DFT results

Compound & Symmetry & System & Functional & Atomic volume [A^3/atom] & observed \\
\hline
matlockite (PbFCl) & P4/nmm & - & r2SCAN & 20.4 & volume 20.32 Å³/atom (diffraction) \\
PtGe & F-43m & - & r2SCAN & 21.5 & PtGe (Pnma): volume 16.08 Å³/atom (diffraction) \\
monoclinic InSe & C2/m & - & SevenNet-0+D3(BJ) (machine-learned potential) & 25.5 & - \\
Ca2WMoO8 & C2 & -3.6% uniaxial strain along [010] & PET-MAD-S 1.6+D3(BJ) (machine-learned potential) & 13.2 & - \\
PtPd2NiGe4 & Pm & -3% biaxial strain in the (001) plane & PBEsol & 14.9 & - \\
GaAlSe$_{3}$ & R-3c & - & MACE-MPA-0 (machine-learned potential) & 22.7 & - \\
La$_{3}$YO$_{6}$ & P3m1 & (0001) biaxial strain, ε = +0.5% & PBE & 16.0 & - \\
Pb$_{3}$Cl$_{5}$Br & Cmc2$_{1}$ & at p = 4.5 GPa & r2SCAN & 25.5 & - \\
Hf$_{2}$P$_{3}$I$_{3}$ & Pm & (001) biaxial strain, ε = -2% & rev-vdW-DF2 & 29.5 & - \\
ThGa2 & I41/amd & - & MACE-MPA-0 (machine-learned potential) & 22.4 & volume 22.10 Å³/atom (diffraction) \\
Fe3Co3Ni4 & P4mm & -1% uniaxial strain along [001] & MEAM (force field) & 11.3 & - \\
MoSeTe & P-3m1 & - & rev-vdW-DF2 & 22.9 & - \\
antifluorite Li$_{2}$S & Fm-3m & (001) biaxial strain, ε = -1% & CHGNet 0.3.0+D3(BJ) (machine-learned potential) & 14.0 & unstrained Li2S (Fm-3m): volume 15.62 Å³/atom (diffraction) \\
GaAl$_{2}$As$_{3}$ & I-4m2 & - & PBE & 23.6 & - \\
Ba$_{2}$ZrPbO$_{6}$ & P4/mmm & ordering with P4/mmm symmetry, 67% of pairs unlike & PBE & 15.8 & - \\
alpha-TiO & - & - & PBE & 10.9 & volume 10.80 Å³/atom (diffraction) \\
In2Al3As5 & R3m & +3% biaxial strain in the (0001) plane & GFN1-xTB (tight binding) & 24.3 & - \\
zinc-blende GaN & F-43m & - & Tersoff (force field) & 11.4 & GaN (P63mc): volume 11.52 Å³/atom (diffraction) \\
Co & Fm-3m & - & MEAM (force field) & 11.1 & volume 11.13 Å³/atom (291 K, diffraction) \\
Nb$_{3}$Ta$_{3}$Al$_{2}$ & Pmm2 & - & r2SCAN & 17.4 & - \\
YLuO$_{3}$ & R-3 & at p = 4.5 GPa & PBEsol & 13.3 & - \\
CSi$_{7}$ & Pm & uniaxial strain ∥ [100]: -4.5% & Tersoff (force field) & 16.5 & - \\
CuGaO$_{2}$ & R3m & (0001) biaxial strain, ε = -3% & MACE-MPA-0 (machine-learned potential) & 12.4 & unstrained CuGaO2 (R-3m): volume 11.32 Å³/atom (diffraction) \\
inverse perovskite Ti$_{3}$AlN & - & (001) biaxial strain, ε = +1.5% & WC & 13.9 & - \\